Calculated properties

PBEsol with the coupling to phonons run on ZrAu2Zn (P4/mmm) finished: Sommerfeld coefficient = 8.06 mJ/(mol K²)
r²SCAN run on cubic NaPdCd2 (Fm-3m, cubic) finished: volumetric mass density = 7.78 g/cm³, energy relative to competing phases = 56 meV/atom, cohesive energy = 2.07 eV atom⁻¹, DOS at EF = 0.35 per eV per atom
GGA-PBEsol run on cubic Ca3TlN (Pm-3m, cubic) finished: minimum eigenvalue of the electron-phonon resistivity tensor ρe-ph at 300 K = 37.86 uOhm cm, resistivity anisotropy ρ_max/ρ_min = 1.00
r2SCAN+rVV10 with independent particles and HSE06's gap run on rutile (TiO2), gap: HSE06, wavelength: 589, thickness: 500 finished: independent-particle electronic dielectric constant = 6.00; vs measured: electronic permittivity 6.34 (average over crystal directions)